Task: estimate the Stillinger-Weber (force field) result for CdZnSe2 (R3m) (under biaxial strain of +3% in the (0001) plane, other dimensions fixed) (remark: without LO-TO splitting).
Answer: top optical phonon 299 cm⁻¹

Q: What does GGA-PBEsol give for LiAsF6 (R-3) (on the lattice of LiPF6) (remark: without LO-TO splitting)?
A: The top optical phonon is 674 cm⁻¹.
Experimentally, unstrained LiAsF6 (R-3) has a highest zone-centre phonon of 712 cm⁻¹ (powder, infrared absorption).

Task: estimate the r²SCAN result for zirconium nitride (P63/mmc) (remark: without LO-TO splitting).
Answer: top optical phonon 623 cm⁻¹

Q: What does GGA-PBEsol give for HgZn3S2Se2 (P3m1) (remark: without LO-TO splitting)?
A: The top optical phonon is 324 cm⁻¹.

Q: What does SevenNet-l3i5 (machine-learned potential) give for PdNi3Ge2Si2 (Pm) (remark: without LO-TO splitting)?
A: The top optical phonon is 366 cm⁻¹.

Task: estimate the SevenNet-l3i5 (machine-learned potential) result for Ta2ZrCN2 (Cm) (remark: without LO-TO splitting).
Answer: top optical phonon 667 cm⁻¹

Task: estimate the LDA result for titanium disulfide (P63/mmc) (-0.5% uniaxial strain parallel to [0001]) (remark: without LO-TO splitting).
Answer: top optical phonon 403 cm⁻¹

Q: What does r²SCAN give for aluminum monoxycarbide (P-6m2) (6 GPa) (remark: without LO-TO splitting)?
A: The top optical phonon is 809 cm⁻¹.

Q: What does GGA-PBEsol give for ScGaAl2N4 (Pm) (remark: without LO-TO splitting)?
A: The top optical phonon is 713 cm⁻¹.

Q: What does SevenNet-0 (machine-learned potential) give for Na2Li2OSe (R3m) (remark: without LO-TO splitting)?
A: The top optical phonon is 447 cm⁻¹.

Task: estimate the MACE-MPA-0 (machine-learned potential) result for BaCaZr2O6 (Amm2) (remark: without LO-TO splitting).
Answer: top optical phonon 757 cm⁻¹

Task: estimate the GGA-PBEsol result for SiGe (P3m1) (remark: without LO-TO splitting).
Answer: top optical phonon 475 cm⁻¹
Experiment gives Si0.5Ge0.5 (diamond-type random alloy, Fd-3m) a highest zone-centre phonon of 490 cm⁻¹ (film, 300 K, Raman scattering).

Task: estimate the PBE+D3(BJ) result for GaAlP2 (R3m) (remark: without LO-TO splitting).
Answer: top optical phonon 447 cm⁻¹

Task: estimate the GGA-PBE result for RbLuSe2 (R-3m) (+2.25% [11-20]/[1-100] shear strain) (remark: without LO-TO splitting).
Answer: top optical phonon 168 cm⁻¹

Task: estimate the MACE-MPA-0 (machine-learned potential) result for GeTi2O6 (C2) (remark: without LO-TO splitting).
Answer: top optical phonon 882 cm⁻¹

Task: estimate the MACE-MPA-0 (machine-learned potential) result for AuCuGa2O4 (P-6m2) (remark: without LO-TO splitting).
Answer: top optical phonon 638 cm⁻¹

Q: What does r²SCAN give for Al5P3As2 (I-4m2) (under biaxial strain of -2.25% in the (110) plane, other dimensions fixed) (remark: without LO-TO splitting)?
A: The top optical phonon is 482 cm⁻¹.

Task: estimate the GGA-PBEsol result for YGaN2 (P3m1) (+2.4% biaxial strain in the (0001) plane, other dimensions held) (remark: without LO-TO splitting).
Answer: top optical phonon 597 cm⁻¹

Q: What does r²SCAN give for InGaAs2 (P3m1) (remark: without LO-TO splitting)?
A: The top optical phonon is 247 cm⁻¹.

Task: estimate the SevenNet-0 (machine-learned potential) result for Sr2ZrRuO6 (C2/m) (remark: without LO-TO splitting).
Answer: top optical phonon 743 cm⁻¹

Task: estimate the GGA-PBEsol result for NaBCl4 (Cmcm) (remark: without LO-TO splitting).
Answer: top optical phonon 685 cm⁻¹

Q: What does rSCAN give for NbV (Pm-3m) (remark: doubtful; without LO-TO splitting)?
A: The top optical phonon is 250 cm⁻¹.

Q: What does PW91 give for a 2D sheet of boron nitride (+0.8% equibiaxial in-plane strain) (remark: without LO-TO splitting)?
A: The top optical phonon is 1303 cm⁻¹.

Task: estimate the GGA-PBEsol result for SnSiO4 (Cmmm) (at the lattice parameters of GeSiO4) (remark: without LO-TO splitting).
Answer: top optical phonon 1020 cm⁻¹

Q: What does EAM (force field) give for Fe3PtNi2 (C2/m) (remark: without LO-TO splitting)?
A: The top optical phonon is 285 cm⁻¹.

Task: estimate the GGA-PBEsol result for a 2D sheet of antimony trichloride (remark: without LO-TO splitting).
Answer: top optical phonon 279 cm⁻¹

Task: estimate the GGA-PBEsol result for wurtzite LiF (P63mc) (+2% biaxial strain in the (11-20) plane, other dimensions held) (remark: without LO-TO splitting).
Answer: top optical phonon 516 cm⁻¹
Experimentally, unstrained LiF (Fm-3m) has a highest zone-centre phonon of 305.2 cm⁻¹.

Q: What does GGA-PBEsol give for magnesium oxide (P42/mnm) (remark: without LO-TO splitting)?
A: The top optical phonon is 608 cm⁻¹.
Experiment gives MgO (rocksalt, Fm-3m) a highest zone-centre phonon of 396.5 cm⁻¹ (single crystal, 295 K, infrared reflectance).

Q: What does PET-MAD-S 1.6 (machine-learned potential) give for HfZr4NbN6 (Cm) (remark: without LO-TO splitting)?
A: The top optical phonon is 516 cm⁻¹.

Q: What does GGA-PBEsol give for B3P2As (Cmc21) (remark: without LO-TO splitting)?
A: The top optical phonon is 784 cm⁻¹.

Q: What does GFN1-xTB (tight binding) give for Ge11C (P3m1) (remark: without LO-TO splitting)?
A: The top optical phonon is 522 cm⁻¹.

Task: estimate the CHGNet 0.3.0 (machine-learned potential) result for Y2RuMnO6 (Fm-3m) (remark: without LO-TO splitting).
Answer: top optical phonon 769 cm⁻¹